## C3NbTaTi (I4mm)
DFT (PBE) results
cell volume per atom: 11 Å³ per atom

## GeSn (P63/mmc)
DFT (PBE) results
cell volume per atom: 25 Å³ per atom

## HfO4S4Ti3 (Cmmm)
DFT (PBE) results
cell volume per atom: 15 Å³ per atom

## HfSi8Ti2Zr (Cm)
DFT (PBEsol) results
cell volume per atom: 15 Å³ per atom

## TiTaC2 (R-3m)
MACE-MPA-0 (machine-learned potential) results
cell volume per atom: 11 Å³ per atom

## As8Pd3Pt (R-3)
r2SCAN meta-GGA results
cell volume per atom: 18 Å³ per atom

## Pb4SeTe3 (Pm-3m)
rev-vdW-DF2 results
cell volume per atom: 33 Å³ per atom

## Bi6SSb2SeTe10 (P1)
PET-OMat-S+D3(BJ) (machine-learned potential) results
cell volume per atom: 32 Å³ per atom

## B11 AgTi (P4/nmm)
EAM (force field) results
cell volume per atom: 18 Å³ per atom
experiment: AgTi (P4/mmm): volume = 17.17 Å³/atom (diffraction)

## WZ indium(III) phosphide
DFT (PBE) results
cell volume per atom: 26 Å³ per atom
experiment: InP (F-43m): volume = 25.27 Å³/atom (diffraction)

## Al2CO (aluminium monoxycarbide) (P-6m2)
DFT (PBEsol) results
cell volume per atom: 11 Å³ per atom

## YBiAlGaO6 (R3)
DFT (PBEsol) results
cell volume per atom: 11 Å³ per atom